Simulation summary

Cd1 Ce1 Cs1 Se3 [No. 63] by HSEsol → lattice parameter a 4.374 Å, b lattice parameter 15.797 Å, cell length c 11.373 Å; vs experiment: a = 4.388, b = 15.758, c = 11.424 Å (153 K, diffraction, on the paper's own axes)
Zn2SiO4-I by DFT (r2SCAN) → lattice parameter a 13.959 Å, cell length c 9.297 Å; vs experiment: a = 13.94, c = 9.31 Å (willemite)
N1 Na1 O2 [No. 44] by revPBE → lattice parameter a 3.821 Å, b lattice parameter 5.578 Å, cell length c 5.737 Å; vs experiment: a = 3.518, b = 5.382, c = 5.535 Å (120 K, on the paper's own axes)
B3 Cs1 O5 [No. 19] by hybrid DFT (HSE06) → lattice parameter a 6.016 Å, b lattice parameter 8.470 Å, cell length c 9.918 Å; vs experiment: a = 6.18, b = 8.48, c = 9.17 Å (diffraction, on the paper's own axes)